Task: estimate the GGA-PBE result for trigonal MnNiPI in P3m1, no. 156.
Answer: volume 18.4 A^3/atom

Task: estimate the GGA-PBEsol result for Ca4BiSbO in I4mm.
Answer: volume 25.4 A^3/atom

Q: What does PBE+D3(BJ) give for hexagonal Cu₂PI in P-6m2, no. 187 (1.5 GPa)?
A: The volume is 21.4 A^3/atom.

Q: What does GGA-PBEsol give for orthorhombic GdYGe₂ in Amm2, no. 38 (-0.5% biaxial strain parallel to (100))?
A: The volume is 22.2 A^3/atom.

Q: What does PET-MAD-S 1.6+D3(BJ) (machine-learned potential) give for MgZn6Se7 in R3m?
A: The volume is 22.8 A^3/atom.

Q: What does r²SCAN give for BaSrMn2O6 in P-6m2 (+2.4% uniaxial strain along [1-100]) (remark: not the ground state)?
A: The volume is 13.3 A^3/atom.

Q: What does r²SCAN give for monoclinic CdSnSi₂O₇ in C2, no. 5?
A: The volume is 11.9 A^3/atom.

Task: estimate the MACE-MPA-0 (machine-learned potential) result for cubic BaSiSO₆ in F-43m, no. 216.
Answer: volume 11.1 A^3/atom

Task: estimate the GGA-PBE result for cubic Ni₆MnS₈ in Fm-3m, no. 225.
Answer: volume 14.2 A^3/atom

Task: estimate the MACE-MPA-0 (machine-learned potential) result for tetragonal Pb₂AlNbO₆ in P4/mmm, no. 123 (-1% biaxial strain parallel to (001)).
Answer: volume 12.7 A^3/atom

Task: estimate the MACE-MPA-0 (machine-learned potential) result for ScInGa2O6 in R3 (R3 order with 54% unlike pairs).
Answer: volume 11.3 A^3/atom

As measured, unstrained Na2PtH4 (I4/mmm) has a volume of 13.49 Å³/atom (diffraction).
Q: What does PET-OMAD-S (machine-learned potential) give for Na2PtH4 in I4/mmm (+3% biaxial strain in the (100) plane)?
A: The volume is 13.4 A^3/atom.

Q: What does GGA-PBEsol give for InGa2Sb3 in Cm (Cm order with 44% unlike pairs)?
A: The volume is 30.6 A^3/atom.

Measurements on unstrained MgF2 (P42/mnm) find a volume of 10.87 Å³/atom (diffraction).
Q: What does PET-MAD-S 1.6 (machine-learned potential) give for rutile MgF₂ in P4₂/mnm, no. 136 (-1.5% biaxial strain parallel to (001))?
A: The volume is 10.6 A^3/atom.

Task: estimate the GFN1-xTB (tight binding) result for trigonal Mo₃TaS₆Se₂ in P3m1, no. 156.
Answer: volume 18.0 A^3/atom

Q: What does GGA-PBE give for monoclinic BaPt₂Ni₂As₆ in C2/c, no. 15?
A: The volume is 19.4 A^3/atom.

Task: estimate the GGA-PBEsol result for tetragonal GaSbP₂ in P-4m2, no. 115.
Answer: volume 24.2 A^3/atom

Experiment gives unstrained CsAu (Pm-3m) a volume of 38.60 Å³/atom (293 K, diffraction).
Q: What does LDA give for cubic CsAu in Pm-3m, no. 221 ([111] axis strained uniaxially by -2.25%)?
A: The volume is 32.9 A^3/atom.

Q: What does GGA-PBEsol give for orthorhombic Ti₂N₂O in Cmc2₁, no. 36 (+0.75% biaxial strain parallel to (010))?
A: The volume is 16.3 A^3/atom.

In the lab, unstrained GaInO3 (P63/mmc) shows a volume of 11.42 Å³/atom (diffraction).
Task: estimate the CHGNet 0.3.0+D3(BJ) (machine-learned potential) result for rhombohedral GaInO₃ in R3c, no. 161 (+1.5% biaxial strain parallel to (0001)).
Answer: volume 11.3 A^3/atom

Q: What does SevenNet-0 (machine-learned potential) give for Pb4Sn2S4TeSe in Amm2 (-0.5% biaxial strain in the (001) plane)?
A: The volume is 29.4 A^3/atom.

Experimentally, SiC (P3m1) has a volume of 10.33 Å³/atom (diffraction).
Task: estimate the PET-MAD-S 1.6+D3(BJ) (machine-learned potential) result for 21R-SiC in R3m, no. 160.
Answer: volume 10.2 A^3/atom

Q: What does GGA-PBEsol give for Co3Cu4 in R-3m (+3% biaxial strain in the (0001) plane)?
A: The volume is 11.4 A^3/atom.

Q: What does PET-OMat-S (machine-learned potential) give for tetragonal HfW₂Ge₃Si₃ in I4mm, no. 107?
A: The volume is 15.3 A^3/atom.